According to r2SCAN+SOC, Nb incorporated on the Pt sublattice in Pt₂Se₈SnTi (P1̄) (1 in 4) (remark: doubtful: it includes the strain energy of another functional's geometry) has a substitution energy E_sub of -0.82 eV.

According to hybrid DFT (HSE06), Au₂EuGe₂SrZn₄ (Amm2) has a DOS within ~0.4 eV of E_F of 0.280 states/eV per atom, a near-E_F spin polarization of 0.83 %, a maximum local spin moment of 6.971 Bohr magnetons and an energy relative to the composition-weighted average of EuAuZn₂Ge and SrAuZn₂Ge in their I4mm forms of -0.046 meV atom⁻¹.

According to DFT-PBEsol, Ni₂PtSi₃ (R3m) has an average volume per atom of 13.5 Å³/atom.

At the HSEsol level, Al₂As₂InSb (Cm) shows an average volume per atom of 26.0 Å³/atom.

According to DFT (r2SCAN), Mn substituting for Cd in chalcopyrite CdGeAs2 (I-42d) (1 in 8) has a calculated HOMO-LUMO energy gap ΔE_HL of 0.066 eV.

At the DFT-PBEsol level, a neutral vacancy on the In sublattice (next to 10 In and 2 Sn) in In₅Sn (R32) (24-atom cell) (remark: doubtful) shows a DOS within ~0.4 eV of E_F of 0.538 states/eV per atom.

At the DFT (r2SCAN) level, FeO₆RuSr₂ (Fm3̄m) shows a total magnetic moment per atom of 0.80 μB/atom.

According to r2SCAN+D3(BJ)+SOC, an isolated sheet of CdClI (P2₁/m) (2 layers) has a calculated lowest direct band-gap energy E_dir of 3.119 eV.

At the PET-OMAD-S (machine-learned potential) level, the (010) surface of SbScTe (Pnma) (8.1 Å film) shows an E_surf of 0.81 J/m².

According to MGGAC, Sr2RhGa (R3m) has a DOS within ~0.2 eV of E_F of 0.672 states/eV per atom.

According to DFT-PBEsol, LaPo₄Y₃ (Pm3̄m) has an average volume per atom of 31.8 Å³/atom.

At the vdW-DF2 level, Ta incorporated on the Zr sublattice in CrV₃Zr₂ (R3̄m) (1 in 8) shows a DOS within ~0.4 eV of E_F of 1.334 states/eV per atom.

According to DFT-PBEsol, a film, in (110) orientation, of AgAu₃Sc₂ (about 12 Å thick, with Li for the outermost Ag) has a DOS within ~0.2 eV of E_F of 0.579 states/eV per atom.

At the DFT-PBEsol level, Mg incorporated on the Ba sublattice in rock-salt baria (1 in 16) shows a cell length a of 5.461 Å, an avg. dopant–NN distance (6 neighbors) of 2.663 Å and a volumetric strain based on volume per atom of -1.564 %.

At the BEEF-vdW level, Hf incorporated on the Ni sublattice in infinite-layer LaNiO₂ (1 in 8) (remark: doubtful) shows a DOS within ~0.4 eV of E_F of 0.258 states/eV per atom, a near-E_F spin polarization of -21.30 %, a net magnetic moment of the simulation cell (spin only) of 2.975 Bohr magnetons and a maximum local spin moment of 0.798 Bohr magnetons.

At the DFT-PBEsol level, vanadium incorporated on the Ge sublattice in Ag₂GeIn₂Se₆ (Cc) (1 in 4) (remark: doubtful: the moment doesn't fit the electron count, so bands are partly filled on this k-mesh) shows a net magnetic moment of the simulation cell (spin only) of 0.889 Bohr magnetons and a maximum local spin moment of 0.806 Bohr magnetons.

At the hybrid DFT (HSE06) level, ordered Ga₃.₅Al₃.₅O₆F (P1̄) (middle pair) (remark: doubtful: it includes the strain energy of another functional's geometry) shows an energy change ΔE on forming the pair from isolated defects of -0.261 eV.

At the HLE17 level, the (110) surface of ordered Hg₀.₅Zn₀.₅S₀.₅Se₀.₅ (P222₁) (4.1 Å film) shows an electron affinity (EA) of 4.82 eV.

At the MACE-MPA-0 (machine-learned potential) level, GePtZr₂ (P2₁/m) shows an average volume per atom of 19.7 Å³/atom.

At the DFT (r2SCAN) level, Ba₃Os₂P₆Rh₃Ru (F222) shows an average distance from Os to its 4 nearest neighbors of 2.328 Å.

At the hybrid DFT (HSE06) level, Rh substituting for Ru in NaRuF6 (R-3) (1 in 4) (remark: doubtful) shows a calculated max. energy gap near E_F of 2.169 eV.

According to DFT-PBEsol, the (101̄0) surface of RuTi₅ (P6₃/mmc) (9.4 Å film) has an E_surf of 1.81 J/m².

According to MACE-MPA-0 (machine-learned potential), a neutral La vacancy (next to 2 In and 10 La) in La7In (Fm-3m) (32-atom cell, La-rich) has a formation energy of 1.32 eV.

At the r2SCAN+rVV10 level, Sn substituting for Ru in RuI3 (P-31m) (1 in 6) shows a DOS within ~0.4 eV of E_F of 0.744 states/eV per atom, a near-E_F spin polarization of -49.79 %, a net magnetic moment of the simulation cell (spin only) of 3.987 Bohr magnetons and a maximum local spin moment of 0.693 Bohr magnetons.

According to evGW0@r2SCAN, Y4Cu4O4Se3S (I4mm) has a calculated band gap E_g of 2.24 eV.

At the MS-B86bl level, the (112̄0) surface of LiNaTe₂Zn (P3m1) (8.8 Å film) shows an ionization potential (IP) of 5.00 eV.

According to r2SCAN+SOC, AgAu₄Pt (Cmc2₁) (remark: doubtful: it includes the strain energy of another functional's geometry) has a formation energy from the elements of -0.01 eV/atom.

At the DFT (r2SCAN) level, the (110) surface of Hg2CuTi-type CoGeMn₂ (4.0 Å film) (remark: doubtful: it includes the strain energy of another functional's geometry) shows an E_surf of 0.87 J/m².

At the DFT (LDA) level, neutral F at an interstitial site in AsGa₆Sb₅ (C2) (36-atom cell, from the pure elements) (remark: doubtful: it includes the strain energy of another functional's geometry) shows a formation energy of -2.33 eV.

In the lab, Ir3W (P63/mmc) shows a volume of 14.35 Å³/atom (diffraction). According to DFT (r2SCAN), Ir₃W (Pmmn) has an average volume per atom of 14.5 Å³/atom.

At the DFT-PBEsol level, a neutral Mg-on-Cu antisite in Cu₂MgSr (P6₃/mmc) (32-atom cell, from the pure elements) shows a formation energy of 0.43 eV.

According to MACE-MPA-0 (machine-learned potential), B incorporated on the Ge sublattice in copper germanium sulphide (Imm2) (1 in 5) has a substitution energy E_sub of 0.14 eV.